Simulation summary

AM05 gives BaSr2CaS4 [P2/m] (remark: doubtful) a me* of 0.42 m_0.
revTPSS gives rock-salt ScN [Fm-3m] an electronic density of states near the Fermi level (within about 0.4 eV) of 0.037 states/eV per atom.
DFT-PBEsol predicts that RhSn2 [I4/mcm] has a V/N of 19.4 Å³/atom. As measured, it has a volume of 19.25 Å³/atom (diffraction).
PBEsol+U gives AgCuGa2O4 [P-6m2] (at 1.5 GPa) a V/N of 11.3 Å³/atom.
r2SCAN+SOC gives Zr3NbGa2N2 [P3m1] an electronic density of states near the Fermi level (within about 0.2 eV) of 0.457 states/eV per atom.
r2SCAN+D4 predicts that LaLuCu2O2Se2 [P4mm] has a static k value of 19.9.
DFT-r2SCAN predicts that 8H-ZnS [P6_3mc] (-1.2% biaxial strain in the (10-10) plane) (remark: without LO-TO splitting) has a highest-frequency Γ mode without LO–TO splitting of 348 cm-1. Experiment gives unstrained ZnS (F-43m) a highest zone-centre phonon of 277 cm⁻¹ (Raman scattering at room temperature).
DFT-r2SCAN gives Sn7C [Pmm2] (-0.75% uniaxial strain along [001]) a lattice constant a of 4.356 Å, a lattice constant b of 8.822 Å, a c-axis lattice parameter of 6.146 Å, a volumetric mass density of 5.927 g/cc, an average nearest-neighbor distance ⟨dNN⟩ of 2.528 Å and a d_min(C–first shell) of 2.230 Å.
DFT-PBEsol predicts that Cu2ZnSnSe2Te2 [Fmm2] has a V/N of 25.3 Å³/atom.
PET-OMAD-S+D3(BJ) (machine-learned potential) gives chalcopyrite CdSnAs2 [I-42d] (+1% uniaxial strain along [110]) a softest optical mode frequency at q = 0 (negative if unstable) of 41.36 cm-1.
DFT-HSE06 gives ScMo5 [Cmmm] an electronic density of states near the Fermi level (within about 0.2 eV) of 0.451 states/eV per atom.
DFT-r2SCAN gives In5N4P [R3m] (-2.25% uniaxial strain along [0001], other dimensions held) (remark: without LO-TO splitting) a highest-frequency Γ mode without LO–TO splitting of 586 cm-1.
DFT-r2SCAN predicts that HfZrCoNi [Amm2] (+2% biaxial strain in the (001) plane, other dimensions held) (remark: without LO-TO splitting) has a highest-frequency Γ mode without LO–TO splitting of 203 cm-1.
DFT-HSE06 predicts that Tl2PtBr5Cl [I4mm] has a calculated minimum direct band gap of 2.175 eV.
Stillinger-Weber (force field) gives HgZn3S4 [P-43m] (remark: without LO-TO splitting) a highest-frequency Γ mode without LO–TO splitting of 461 cm-1.
DFT-r2SCAN gives Sr2HgI4 [R-3m] a calculated minimum direct band gap of 3.750 eV.
HSE06+D3 gives NiO2 [P6_3mc] (-1.5% biaxial strain in the (0001) plane) a calculated minimum direct band gap of 2.999 eV, a strain energy of 6.946 meV per atom and an average in-plane normal stress (+ tensile, − compressive) of -7.454 GPa.
DFT (LDA) predicts that In3Al4P4Bi3 [R3m] has a V/N of 25.7 Å³/atom.
DFT-r2SCAN predicts that GeHfO4 [Cmmm] has a calculated minimum direct band gap of 2.259 eV.
WC predicts that Co2NiAl [P4/mmm] (at 3 GPa) has an electronic density of states near the Fermi level (within about 0.2 eV) of 1.181 states/eV per atom, a mean Fermi velocity ⟨vF⟩ of 1.899 10⁵ m/s, a spin polarisation in the vicinity of the Fermi level of -72.18 % and a largest atomic spin magnetic moment of 1.358 μ_B.
MACE-MPA-0 (machine-learned potential) gives InAsO3 [R3m] a formation energy of -1.53 eV/atom.
SOGGA predicts that Na2MoBr6 [R-3] (-4.5% uniaxial strain along [11-20]) has a magnetic moment per atom of 0.22 μB per atom.
DFT-r2SCAN predicts that infinite-layer CaCuO2 (-1.5% uniaxial strain along [110]) (remark: without LO-TO splitting) has a highest-frequency Γ mode without LO–TO splitting of 624 cm-1. Experiment gives CaCuO2 (infinite-layer, P4/mmm) a highest zone-centre phonon of 573 cm⁻¹ (film, 300 K, infrared reflectivity).
BLYP gives In4Bi3P [P-43m] an energy relative to the composition-weighted average of InP and InBi in their F-43m forms of 49.06 meV per atom.